Computed values

crystal  symmetry  system  theory  remark  result  experiment
normal spinel magnesium aluminate  -  -  PBE  -  formation energy from the elements -2.95 eV/atom  formation enthalpy = -549.5 kcal/mol, or -3.404 eV/atom (spinel, 298.15 K, activity-corrected Al-Mg melt equilibrium)
cubic cadmium indium sulfide  -  on the r2SCAN structure  DD-RSH-CAM with spin-orbit coupling  -  calculated min. direct gap 2.70 eV  smallest direct gap = 2.62 eV (300 K, absorption)
Ga2 Ge1 Na2 S6  Fdd2  -  SCAN  -  mean atomic volume 23.5 Å3/atom  volume = 23.31 Å³/atom (293 K, diffraction)
sodium iodide (NaI)  Fm-3m  -  r²SCAN-L  -  a-axis length 6.432 Å  a = 6.473 Å (rocksalt, 298 K)
calomel (mercurous chloride)  -  on the r2SCAN+rVV10 structure  G₀W₀@r²SCAN  -  calculated band-gap energy 4.03 eV  band gap = 3.5 eV
orthoferrite YFeO3  -  -  r²SCAN+D4  the highest of several in any direction; with HSE06's ε∞  ω_LO(Γ) 694 cm⁻¹  -
manganese metasilicate clinopyroxene  -  -  r²SCANh  -  calculated min. direct gap 3.77 eV  -
half-Heusler hafnium nickel tin  F-43m  -  r²SCAN0  -  a-axis length 6.048 Å  a = 6.076 Å (laboratory powder XRD)
Cr1 O6 Sc3  R-3  -  PBE+D3  -  mean atomic volume 11.3 Å3/atom  -
Magnéli phase W10O29  -  -  BLYP  -  net spin moment 0.00 μ_B/atom  -
B20 RuGe  P2_13  -  PBEsol  -  formation energy from the elements -0.31 eV/atom  -
Cs2Sb  Pnma  -  rVV10  -  calculated band-gap energy 0.16 eV  -
TiOCl  Pmmn  -  vdW-DF-cx  -  mean atomic volume 16.3 Å3/atom  volume = 17.06 Å³/atom (diffraction)
calcium oxide (CaO)  -  -  revPBE  -  longitudinal sound speed 7.68 km s⁻¹; v_T 4.65 km s⁻¹; T_D 627 K  longitudinal speed of sound = 8.12 km/s (298 K), transverse speed of sound = 4.928 km/s (rock salt, 298 K, Hill average of single-crystal constants, pulse ultrasonics), Debye temperature = 654 K (lime, polycrystal, 298 K, from elastic constants, 98% dense)
chalcopyrite zinc germanium phosphide  I-42d  on the r2SCAN structure  QSGW  -  calculated band-gap energy 2.24 eV  band gap = 2.2 eV (chalcopyrite, 298 K)
Ag1 La1 Sb2  P4/nmm  -  revPBE  -  a-axis length 4.459 Å; c 11.073 Å  a = 4.391, c = 10.848 Å (tetragonal ZrCuSi2-type, powder XRD)